r2SCAN+rVV10 predicts that the Y2TeSe2 (011) surface [Immm, #71] has an ionization potential (IP) of 5.81 eV. DFT (r2SCAN) predicts that the BeAl2S4 (103) surface [I-42m, #121] has an ionization potential (IP) of 7.15 eV. r2SCAN+rVV10 predicts that the K3TaTe4 (100) surface [I-43m, #217] has an ionization potential (IP) of 5.28 eV. DFT (r2SCAN) predicts that the Cs2LiSbCl6 (111) surface [Fm-3m, #225] has an ionization potential (IP) of 5.71 eV. DFT (r2SCAN) predicts that the (10-10) surface of CsMgI3 [P63/mmc] has an ionization potential (IP) of 5.54 eV. Experiment gives C22F14 (P21/c) an ionisation energy of 6.65 eV (film, 3.6 nm, (100) face, 295 K, UPS). r2SCAN+rVV10 predicts that the perfluoropentacene (001) surface [C2/m, #12] has an ionization potential (IP) of 5.93 eV. DFT (r2SCAN) predicts that the alpha-alumina (0001) surface has an ionization potential (IP) of 6.63 eV. r2SCAN+rVV10 gives the ordered Mg0.5Zn0.5S (112) surface [P-4m2, #115] an ionization potential (IP) of 6.50 eV. DFT (r2SCAN) predicts that the cesium hydrogen selenate (100) surface [P21/c, #14] has an ionization potential (IP) of 7.66 eV. r2SCAN+rVV10 predicts that the Na8As2Se (201) surface [C2/m, #12] has an ionization potential (IP) of 2.67 eV. DFT (r2SCAN) predicts that the scheelite strontium tungstate (001) surface [I41/a, #88] has an ionization potential (IP) of 7.52 eV. r2SCAN+rVV10 gives the (001) surface of NaAcS2 [I41/amd] an ionization potential (IP) of 4.67 eV. DFT (r2SCAN) predicts that the (100) surface of AgPbF6 [P-1] has an ionization potential (IP) of 8.93 eV. DFT (r2SCAN) predicts that the BaBe2N2 (001) surface [I4/mcm, #140] has an ionization potential (IP) of 1.23 eV. DFT (r2SCAN) gives the strontium selenite (001) surface [P21/m, #11] an ionization potential (IP) of 5.86 eV. DFT (r2SCAN) gives the (010) surface of CsLuCdTe3 [Cmcm] an ionization potential (IP) of 2.73 eV. r2SCAN+rVV10 predicts that the CaPb3Se4 (201) surface [Cmmm, #65] has an ionization potential (IP) of 4.60 eV. r2SCAN+rVV10 predicts that the delta-aluminum hydroxide (100) surface has an ionization potential (IP) of 7.21 eV. r2SCAN+rVV10 predicts that the pyrite-type cobalt phosphosulfide (100) surface (spin-paired calculation) has an ionization potential (IP) of 5.37 eV. DFT (r2SCAN) predicts that the CsKTe3 (110) surface [Cmc21, #36] has an ionization potential (IP) of 4.51 eV. r2SCAN+rVV10 predicts that the hexagonal lithium peroxide (10-10) surface [P63/mmc, #194] has an ionization potential (IP) of 3.60 eV. DFT (r2SCAN) predicts that the (11-20) surface of K3NaFe2O8 [P-3m1] has an ionization potential (IP) of 5.81 eV. DFT (r2SCAN) gives the K3Ca2SbO6 (10-1) surface [C2/m, #12] an ionization potential (IP) of 3.76 eV. r2SCAN+rVV10 gives the LiIn3As2S2 (001) surface [P-4m2, #115] an ionization potential (IP) of 4.71 eV. r2SCAN+rVV10 gives the Sb3Se4 (201) surface [C2/m, #12] an ionization potential (IP) of 5.09 eV. r2SCAN+rVV10 gives a (001) slab of (HI)(I2) [P-1, #2] an ionization potential (IP) of 6.23 eV. DFT (r2SCAN) gives the barium arsenate (0001) surface [R-3m, #166] an ionization potential (IP) of 4.88 eV. DFT (r2SCAN) gives the MgGa2SnN4 (102) surface [I-42m, #121] an ionization potential (IP) of 5.06 eV. DFT (r2SCAN) predicts that the (010) surface of ScInS3 [Cmc21] has an ionization potential (IP) of 6.75 eV. DFT (r2SCAN) predicts that the RaSiN2 (010) surface [Cmce, #64] has an ionization potential (IP) of 1.39 eV. r2SCAN+rVV10 predicts that the Cs2TeS4 (110) surface [C2/m, #12] has an ionization potential (IP) of 3.56 eV. DFT (r2SCAN) predicts that the CaZnSi2O6 clinopyroxene (110) surface has an ionization potential (IP) of 7.54 eV.